Simulation summary

## Mo, external pressure of 6 GPa
GGA-PBE results
volume: 15 Å^3/atom
lab value: Mo (Im-3m) at ambient pressure: volume = 15.59 Å³/atom (diffraction)

## Ti$_{2}$CS$_{2}$ (No. 139)
DFT-LDA results
remark: doubtful: it relaxed to a cell whose proportions differ from the given one's by over 8%
volume: 16 Å^3/atom

## PtAu (No. 123)
PET-OMAD-S (machine-learned potential) results
volume: 16 Å^3/atom

## W$_{3}$Mo$_{5}$ (No. 35), +2.4% [100] uniaxial strain
GGA-PBEsol results
volume: 16 Å^3/atom